crystal & space group & system & functional & result & expt. \\
\hline
orthorhombic Cu$_{2}$La$_{3}$N$_{4}$Sr & Amm2 & - & DFT-r2SCAN & bulk modulus 104 GPa & - \\
trigonal Ge$_{5}$N$_{21}$Ti$_{24}$ & P$\bar{3}$m1 & - & DFT-r2SCAN & formation energy -1.69 eV per atom & - \\
low-temperature orthorhombic La$_{2}$NiO$_{4}$ & - & - & r2SCAN+U+rVV10 & volume 13.5 Å³ per atom & volume 13.47 Å³/atom (diffraction) \\
tetragonal Cu$_{2}$HfO$_{4}$ & I4$_{1}$/a & - & r2SCAN+U & volume 10.1 Å³ per atom & - \\
CsB3H & I4/mmm & - & r2SCAN+rVV10 & volume 14.8 Å³ per atom & - \\
orthorhombic La$_{2}$STe$_{2}$ & Cmc2$_{1}$ & - & r2SCAN+rVV10 & volume 33.2 Å³ per atom & - \\
(133) orthorhombic ordered Cs$_{1.5}$Na$_{0.5}$Cd$_{2}$Te$_{3}$ surface & F222 & - & r2SCAN+rVV10 & surface energy 0.30 J/m² & - \\
orthorhombic Br$_{2}$O$_{3}$Pb$_{4}$ & Pbam & - & HSE06+D3 & calculated band gap 2.56 eV & - \\
tetragonal BeGeLi$_{2}$S$_{4}$ & I$\bar{4}$ & - & G0W0@r2SCAN (with r2SCAN's spin-orbit coupling added) & calculated least direct gap by G0W0 with spin-orbit coupling 4.95 eV; calculated excess of the least direct gap over the band gap by G0W0 with spin-orbit coupling 0.27 eV & - \\
monoclinic CrCuS$_{6}$Ti$_{2}$ & Cm & - & DFT-r2SCAN & volume 18.6 Å³ per atom & - \\
SiB2CP2 & Cmc21 & - & HSE06+D3 & volume 10.9 Å³ per atom & - \\
tetragonal ordered Ba$_{0.2}$Ca$_{0.8}$S & I4/mmm & - & DFT-r2SCAN & volume 25.4 Å³ per atom & - \\
BaTi12Tc10Bi2 & P4/mmm & - & DFT-r2SCAN & bulk modulus 120 GPa & - \\
cubic AlSiTc$_{2}$ & Fm$\bar{3}$m & - & DFT-r2SCAN & density 7.88 g/cm³; energy above competing phases 196 meV/atom; cohesive energy 5.56 eV/atom; states at Fermi level 0.79 per eV per atom & - \\
Na2HfTe3 & R-3 & (2-1-13) surface & the study of adsorption in HSE06+D4 (starting from r2SCAN+rVV10's structures) & adsorption energy of CO by HSE06+D4 -0.82 eV & - \\
(100) cubic O$_{3}$RbTa surface & Pm$\bar{3}$m & - & DFT-r2SCAN & ionization potential 4.17 eV & - \\
orthorhombic ordered K$_{0.5}$Na$_{0.5}$CuTe$_{0.5}$S$_{0.5}$ & Pmmn & Cu-site Ni & the study of a defect (r2SCAN, against HSE06's band edges) & defect's formation energy in mid-gap, under the growth that favours it 0.84 eV & - \\
trigonal AsHf$_{3}$N$_{4}$TeZr & P3m1 & - & DFT-r2SCAN & volume 15.8 Å³ per atom & - \\
hexagonal CuN$_{9}$W$_{6}$ & P$\bar{6}$2m & - & DFT-r2SCAN & formation energy -0.26 eV per atom & - \\
tetragonal GeSe$_{2}$ & P4$_{2}$/nmc & - & DFT-HSE06 & calculated least direct gap 1.88 eV; calculated band gap with spin-orbit coupling 1.88 eV & GeSe2 (P21/c): band gap 2.5 eV (crystalline); GeSe2 (amorphous): optical gap 2.24 eV (298 K, approximate) \\
HfZn & Cmcm & - & DFT-PBEsol & net magnetic moment 0.00 μB per atom & - \\
trigonal O$_{6}$PbSi$_{2}$ & P$\bar{3}$1m & - & r2SCAN+rVV10 & volume 9.6 Å³ per atom & - \\
triclinic OS$_{5}$Te$_{24}$Zn$_{30}$ & P1 & - & HSEsol & volume 25.6 Å³ per atom & - \\
orthorhombic O$_{3}$Rb$_{2}$Si & Cmcm & - & DFT-HSE06 & net magnetic moment 0.00 μB per atom & - \\
tetragonal LuOs$_{2}$Re$_{3}$Ta$_{4}$ & P4/mmm & - & DFT-r2SCAN & density 18.43 g/cm³; energy above competing phases -1 meV/atom; cohesive energy 8.00 eV/atom; states at Fermi level 0.16 per eV per atom & - \\
(110) chalcopyrite BCuSe$_{2}$ surface & - & - & HSE06, as a correction to r2SCAN+rVV10 & ionisation energy by HSE06 5.37 eV; electron affinity by HSE06 at the most stable face 3.01 eV & - \\
rhombohedral K$_{2}$La$_{2}$Se$_{3}$ & R$\bar{3}$m & - & rev-vdW-DF2 & net magnetic moment 0.00 μB per atom & - \\
monoclinic Bi$_{2}$CoIrSe$_{2}$ & P2$_{1}$ & - & r2SCAN+rVV10 & shear modulus 62 GPa; Young's modulus 157 GPa & - \\
trigonal Fe$_{2}$Ga & P$\bar{3}$m1 & - & DFT-r2SCAN & formation energy -0.12 eV per atom & - \\
trigonal Al$_{3}$La$_{6}$LiSe$_{14}$ & P3 & neutral missing Se atom, Se-rich chemical potentials & DFT-r2SCAN & formation energy 3.49 eV & - \\
(103) orthorhombic Lu$_{2}$N$_{3}$Y surface & Immm & - & DFT-r2SCAN & surface energy 1.24 J/m² & - \\
CuPdO2 & Pmmm & (100) surface & RPBE & adsorption energy of CO by RPBE -1.36 eV; adsorption energy of COOH by RPBE -1.18 eV; adsorption energy of CO less that of COOH by RPBE -0.18 eV & - \\